First-principles data

Crystal	Symmetry	Case	measured	Theory	V/N [Å3/atom]
Mg3ZnO4	R-3m	-	-	MACE-MPA-0 (machine-learned potential)	9.8
defect chalcopyrite ZnGa2Se4	I-4	-	-	r2SCAN meta-GGA	24.2
2H-WSe2	-	-	volume 20.15 Å³/atom (diffraction)	rev-vdW-DF2	20.6
trigonal Sn3SeTe2	P-3m1	-	-	r2SCAN meta-GGA	30.6
monoclinic MoW2Ge2Si4	Cm	-	-	DFT (PBE)	14.3
tetragonal TiMoTe4	P4/mmm	biaxially strained by -0.75% in the (001) plane	-	SevenNet-0 (machine-learned potential)	25.5
orthorhombic CuW	Pmma	-	-	SevenNet-l3i5 (machine-learned potential)	13.9
hexagonal TaGe2	P6_222	+1.5% [0001] uniaxial strain	unstrained TaGe2 (P6222): volume 15.79 Å³/atom (diffraction)	PET-OMat-S (machine-learned potential)	16.5
Sn3GeO4	Cm	at 1.5 GPa	-	optB88-vdW	17.5
cubic Al2CoRu	Fm-3m	-	-	DFT (PBEsol)	12.4
tetragonal ordered CuIn0.5Ga0.5Se2	I-42m	-	-	AM05	23.6
rock-salt SrTe	Fm-3m	-	-	SevenNet-l3i5+D3(BJ) (machine-learned potential)	36.3
B2 AgMg	Pm-3m	-	volume 18.00 Å³/atom (diffraction)	DFT (PBEsol)	17.7
B-Ta2O5	C2/c	-	Ta2O5 (Pmmm): volume 12.73 Å³/atom (diffraction)	MACE-MPA-0 (machine-learned potential)	12.4
monoclinic ordered Al2S1.5Se1.5	P2/m	-	-	PBE+D3(BJ)	19.8
tetragonal Hf2ZrBa3O9	P4/mmm	-	-	DFT (PBEsol)	14.5
Mn5Si3	P63/mcm	-1.5% biaxial strain in the (0001) plane	unstrained Mn5Si3 (P63/mcm): volume 12.44 Å³/atom (diffraction)	DFT (PBEsol)	10.7
tetragonal Ge5C	I-4m2	-	-	DFT (PBE)	19.7
trigonal Nb3TiHf2N6	P3m1	+1.5% [11-20] uniaxial strain	-	PET-OMAD-S (machine-learned potential)	10.7
hexagonal Ag3La3Si2Ge	P-6	biaxially strained by -1% in the (0001) plane	-	r2SCAN meta-GGA	22.8
TiHfO4	F-43m	+1% biaxial strain in the (001) plane	-	PET-MAD-S 1.6 (machine-learned potential)	27.0
orthorhombic ordered W0.5Mo0.5Ge0.5Si1.5	Amm2	-1.5% [001] uniaxial strain	-	PET-OMAD-S (machine-learned potential)	13.6
trigonal Si3As4	P31c	-	-	DFT (PBEsol)	22.7
NbSnS4	C2/m	+0.8% biaxial strain in the (100) plane	-	PBE+D3(BJ)	21.2